DFT results

* monoclinic BrCNO (Cm): r²SCAN+rVV10 formation energy -0.03 eV/atom
* TaCo3 (I4/mmm): r²SCAN formation energy -0.03 eV/atom
* trigonal AsMn$_2$TeTl (P3m1): r²SCAN+rVV10 formation energy -0.38 eV/atom
* Fe3Ga2Ge3 (P-4n2): DFT-LDA formation energy -0.21 eV/atom
* Mn3Fe3Al2C (R3m): r²SCAN formation energy -0.11 eV/atom
* monoclinic cesium titanium sulfide (Cs$_6$Ti$_2$S$_9$) (Pm): r²SCAN+rVV10 formation energy -1.42 eV/atom
* cubic NaZnF$_3$ (sodium trifluorozincate) (Pm$\bar{3}$m): GGA-PBE formation energy -2.42 eV/atom [expt.: NaZnF3 (Pnma): formation enthalpy = -1341 kJ/mol (powder, 298 K, quantitative DTA of the reaction NaF + ZnF2)]
* hexagonal HoO(OH) (holmium oxide hydroxide) (P6$_3$mc): r²SCAN+rVV10 formation energy -2.77 eV/atom
* trigonal titanium vanadium arsenide (TiVAs$_2$) (P$\bar{3}$m1): GGA-PBEsol formation energy -0.70 eV/atom
* monoclinic GeNiTe (P2$_1$/c), nonmagnetic calculation: r²SCAN formation energy -0.17 eV/atom
* orthorhombic cesium potassium copper chloride (CsK$_2$Cu$_2$Cl$_7$) (Cmce): r²SCAN+rVV10 formation energy -1.58 eV/atom
* hexagonal BiBr$_3$ (bismuth(III) bromide) (P6$_3$/mmc): r²SCAN+D4 formation energy -0.69 eV/atom [expt.: BiBr3 (P21/c): formation enthalpy = -276 kJ/mol (at 298 K)]